Simulation summary

HfZrO4 [P21/c], (001) surface, 10.7 Å film by HSE06@PBE -> calculated smallest valence-to-conduction band gap at the same k-point 5.416 eV
Mo2W2Se7Te [#6] by DFT (LDA) -> calculated smallest valence-to-conduction band gap at the same k-point 1.167 eV
Cd3Se2Te [#186] by HSE06@PBE -> calculated smallest valence-to-conduction band gap at the same k-point 0.823 eV
NbYO4(100) [#4], thickness t = 15.6 Å by DFT (PBE) -> calculated smallest valence-to-conduction band gap at the same k-point 2.886 eV [experimental value: bulk NbYO4 (C2/c): band gap = 4.1 eV (powder, absorption edge and luminescence excitation)]